Simulation summary

formula & space group & system & functional & remark & result & lab value \\
\hline
Hf-Co-Ga compound HfCoGa$_{5}$ & P4/mmm & (001) in-plane biaxial strain of +0.5% & GGA-PBE & - & theoretical band gap 0.00 eV & - \\
Cs$_{2}$Ag$_{4}$Cl$_{4}$IBr & Pm & [001] axis strained uniaxially by -1.6% & GGA-PBEsol & - & volume 30.8 Å³/atom & - \\
tin zinc fluoride Sn$_{2}$ZnF$_{6}$ & Immm & - & rev-vdW-DF2 & doubtful & hole mass (harmonic mean over directions) 3.578 m_e & - \\
NaLiAg$_{2}$In$_{4}$S$_{8}$ & C2 & (001) in-plane biaxial strain of +3% & GGA-PBEsol & - & lattice constant a 8.561 Å; lattice constant b 11.51 Å; lattice constant c 8.076 Å; density 4.013 g/cm³; mean distance to the nearest neighbour 2.501 Å; shortest distance from In to its first shell of neighbours 2.468 Å & - \\
CsSnClBr$_{2}$ & P4/mmm & - & GGA-PBE & - & formation energy -1.38 eV/atom & - \\
mercury thiogallate & Aem2 & - & r²SCAN & - & energy relative to the I-4 order 26.54 meV/atom & - \\
tantalum molybdenum sulfide TaMoS$_{4}$ & P$\bar{6}$m2 & (0001) in-plane biaxial strain of -2.4% & PBE+D3(BJ) & - & density of states within about 0.2 eV of the Fermi level 0.384 states/eV per atom; energy relative to the unstrained cell 19.33 meV/atom; mean in-plane stress, positive in tension -7.145 GPa & - \\
silver tantalum sulfide AgTaS$_{3}$ & R3c & - & GGA-PBE & doubtful & mean electronic relative permittivity 14.60; long-wavelength refractive index (mean over directions) 3.821 & - \\
Y$_{2}$HfSiO$_{7}$ & Cm & - & GGA-PBE & - & electron effective mass 0.49 m_e & - \\
PbSrTi2O6 & P4/mmm & - & GGA-PBE & - & volume 12.4 Å³/atom & - \\
ordered InP$_{0.5}$As$_{0.5}$ & P$\bar{4}$m2 & +6.75% [001]/[100] shear strain & GGA-PBEsol & without LO-TO splitting & highest zone-center phonon 301 cm-1 & - \\
barium titanium tin oxide Ba$_{2}$TiSnO$_{6}$ & P4/mmm & (001) in-plane biaxial strain of +1% & PET-OMat-S (machine-learned potential) & - & volume 14.1 Å³/atom & - \\
SrGaGeH & P3m1 & (10$\bar{1}$0) in-plane biaxial strain of +1% & PET-OMat-S+D3(BJ) (machine-learned potential) & - & energy relative to the unstrained cell 1.296 meV/atom; mean in-plane stress, positive in tension 1.067 GPa & - \\
BiSb3Se2Te4 & - & sheet, +1.6% uniaxial strain in its plane, at right angles to a shortest lattice vector & HSE & - & electron affinity 4.32 eV & - \\
HfVN2 & P4/mmm & spins ferromagnetic & GGA-PBEsol & doubtful & magnetic moment 0.21 μB/atom & - \\
tantalum germanide Ta$_{5}$Ge$_{3}$ & P6$_{3}$/mcm & - & r²SCAN & doubtful & density of states within about 0.4 eV of the Fermi level 0.587 states/eV per atom & - \\
W-Ag compound WAg & Cmmm & - & AM05 & - & theoretical band gap 0.00 eV & - \\
ordered LiCl$_{0.75}$Br$_{0.25}$ & C2/m & - & r²SCAN & - & electron effective mass 0.47 m_e & - \\
MoSSe & - & freestanding sheet, biaxial in-plane strain ε = +6% & GFN1-xTB (tight binding) & - & theoretical band gap 0.54 eV & - \\
ordered CdS$_{0.6}$Se$_{0.4}$ & R3m & - & DFT-LDA & - & theoretical band gap 0.53 eV & - \\
indium gallium aluminum arsenide In$_{2}$GaAl$_{2}$As$_{5}$ & R3m & (11$\bar{2}$0) in-plane biaxial strain of -1% & GGA-PBEsol & - & lattice constant a 4.106 Å; lattice constant c 50.11 Å; density 4.915 g/cm³; mean distance to the nearest neighbour 2.472 Å; shortest distance from Ga to its first shell of neighbours 2.428 Å; longest distance from Ga to its first shell of neighbours 2.502 Å & - \\
WSSe & - & sheet & rSCAN & doubtful & electron affinity 4.09 eV & - \\
NbSbO$_{5}$ & Cc & - & r²SCANh & - & theoretical band gap 3.38 eV & - \\
Li-Au-Ag-Sn compound Li$_{2}$AuAgSn$_{2}$ & P$\bar{6}$m2 & - & GGA-PBE & doubtful: it includes the strain energy of another functional's geometry & formation energy -0.26 eV/atom & - \\
potassium dichloroargentate & P$\bar{3}$m1 & same cell size and shape as RbAgCl$_{2}$ & HSE06@PBE & - & theoretical band gap 4.04 eV & - \\
zinc silicon nitride & P3m1 & pressurized to 3 GPa & GGA-PBE & without LO-TO splitting & highest zone-center phonon 1001 cm-1 & - \\
alane & R$\bar{3}$c & pressurized to 4.5 GPa & GGA-PBE & - & volume 7.6 Å³/atom & AlH3 (Pnnm) at ambient pressure: volume 9.52 Å³/atom (293 K, diffraction) \\
ferroelectric lithium niobate & R3c & [11$\bar{2}$0] axis strained uniaxially by +2% & GGA-PBE & - & theoretical band gap 3.39 eV & unstrained LiNbO3 (R3c): optical gap 3.7 eV (single crystal) \\
ordered W$_{0.5}$Mo$_{0.5}$Te$_{2}$ & - & freestanding sheet & GGA-PBEsol & - & mean distance to the nearest neighbour 2.702 Å; height between the outermost atoms 3.612 Å; lattice constant a 3.486 Å; lattice constant b 6.040 Å; mean distance from the Te site to its 3 nearest neighbours 2.704 Å & - \\
platinum silicide & Pm$\bar{3}$m & - & GGA-PBE & - & volume 14.6 Å³/atom & PtSi (Pnma): volume 14.95 Å³/atom (diffraction) \\
Li4TaRh3O8 & R-3m & - & LAK & - & density of states within about 0.4 eV of the Fermi level 0.201 states/eV per atom; spin polarisation near the Fermi level 99.91 %; largest spin moment on one atom 0.565 μB & - \\
Bi5AsSe3Te3 & P3m1 & - & rVV10 & without LO-TO splitting & highest zone-center phonon 171 cm-1 & - \\